[DFT (PBEsol)] Ga2SiGeO6 in P31m, at 3 GPa: electron band mass = 0.33 m_0
[r2SCAN+rVV10] molybdenum(IV) sulfide in No. 187, pressure: 2 GPa: electron band mass = 0.61 m_0 [experimental value: MoS2 (P63/mmc): electron mass = 0.85 m_e (approximate, electron-doped surface layer, density of order 1e13 cm-2, ARPES)]
[evGW@r2SCAN] C₂N₂S₃ in No. 62, in the C₂N₂Se₃ lattice: calculated E_g^dir = 6.037 eV
[hybrid DFT (HSE06)] Sr₃CdPtO₆ in No. 15, in the Sr₃CuPtO₆ lattice: calculated E_g = 4.00 eV
[DFT (PBEsol)] chromium dinitride in No. 187: elastic-constant Debye temperature T_D = 1114 K
[WC] MnAl₆Sn₂ in No. 189: formation energy from the elements = -0.04 eV atom⁻¹
[HSE06+D3] PbH₃Br in No. 36: calculated E_g = 4.20 eV
[PBEsol+DMFT] Ni₁₂AlAs₃ in No. 123: maximum long-time d-shell magnetic moment in the paramagnetic phase = 0.109 μB, max. d-shell μ_inst = 1.008 μB, effective mass enhancement = 1.487
[hybrid DFT (HSE06)] BaSrNiVO6 in F-43m (remark: doubtful: it includes the strain energy of another functional's geometry): formation energy from the elements = -2.31 eV atom⁻¹
[hybrid DFT (HSE06)] Ag₂CdGeSeTe₃ in No. 1 (remark: doubtful: a label or description may not fit the structure that was computed): calculated E_g = 0.58 eV
[PBEsol+SOC] Sc₂MoO₆ in No. 121: electron band mass = 2.46 m_0
[r2SCAN+D3(BJ)] 4H(a)-tantalum(IV) selenide: D(E) averaged from about 0.4 eV below to about 0.4 eV above E_F = 0.636 states/eV per atom
[optB88-vdW] SrHOBr in No. 186 (remark: without LO-TO splitting): top zone-centre optical mode = 3499 cm⁻¹
[WC] CaAgTe₂ in No. 123: volume per atom = 27.7 Å3/atom
[hybrid DFT (HSE06)] Mg₂Hg₃ZnS₆ in No. 156, pressure: 1 GPa: lattice parameter a = 4.052 Å, cell parameter along the c axis = 19.83 Å, density = 5.346 g cm⁻³, ⟨d_NN⟩ = 2.455 Å, shortest Hg–neighbor distance in the first coordination shell = 2.528 Å, maximum distance from Hg to its first-shell neighbors = 2.540 Å
[PBE+U] Li₂FeGaF₇ in No. 74: formation energy from the elements = -2.87 eV atom⁻¹
[DFT (r2SCAN)] HfPd₆Al in No. 38: volume per atom = 15.2 Å3/atom
[DFT (PBEsol)] Sc2S3 in Fddd, -0.8% uniaxial strain along [001]: volume per atom = 20.4 Å3/atom
[DFT (r2SCAN)] BaNdPt₄ in No. 216: net magnetic moment μ = 0.59 μ_B/atom
[HISS+SOC] Ba4Hf3Se10 in I4/mmm: calculated E_g = 1.16 eV
[DFT (r2SCAN)] Ag₂CdGeS₃Se in No. 8: calculated E_g = 0.77 eV
[r2SCAN+D3(BJ)] CClN in No. 59 (remark: without LO-TO splitting): top zone-centre optical mode = 2265 cm⁻¹ [experimental value: highest zone-centre phonon = 2210 cm⁻¹ (polycrystal, 78 K, Raman)]
[rev-vdW-DF2] ScGeTe₄ in No. 36, pressure: 1.5 GPa: volume per atom = 27.8 Å3/atom
[DFT (PBEsol)] scandium digermanide in No. 63, applied [100]–[001] shear of +2.25%: D(E) averaged from about 0.2 eV below to about 0.2 eV above E_F = 0.382 states/eV per atom, strain-induced change in total energy = 2.738 meV per atom, shear stress τ = 2.161 GPa
[DFT (PBEsol)] LaGaSe₂ in No. 8: harmonic mean of the directional hole effective masses = 0.296 m_0
[DFT-LDA] Pt₃In in No. 139: D(E) averaged from about 0.2 eV below to about 0.2 eV above E_F = 0.858 states/eV per atom, Fermi velocity averaged over the Fermi surface = 3.433 10⁵ m/s
[optB88-vdW] MgHf₃Pt₂ in No. 123 (remark: without LO-TO splitting): top zone-centre optical mode = 289 cm⁻¹
[hybrid DFT (HSE06)] BaPbTi₂O₆ in No. 38, pressure: 10 GPa: calculated E_g = 3.12 eV
[HSE06+D3(BJ)] XeC₂O₄F₂ in No. 12, biaxially strained by -4.5% in the (100) plane: calculated E_g = 5.42 eV
[PET-MAD-S 1.6+D3(BJ) (machine-learned potential)] BeHg2ZnTe4 in P-4m2: volume per atom = 29.6 Å3/atom
[PET-OMat-S (machine-learned potential)] TiRu₂Ga in No. 225, in the TiCo₂Ga lattice: polycrystalline longitudinal elastic wave velocity v_l = 7.168 km/s, polycrystalline shear wave velocity = 3.478 km/s, elastic-constant Debye temperature T_D = 503.4 K
[DFT (PBEsol)] Bi2MoO6 in Aea2: lattice parameter a = 5.532 Å, b-axis lattice constant = 16.22 Å, cell parameter along the c axis = 5.527 Å, density = 8.170 g cm⁻³, ⟨d_NN⟩ = 1.975 Å [experimental value: Bi2MoO6 (γ, koechlinite, Pca21): density = 8.25 g/cm³ (X-ray density)]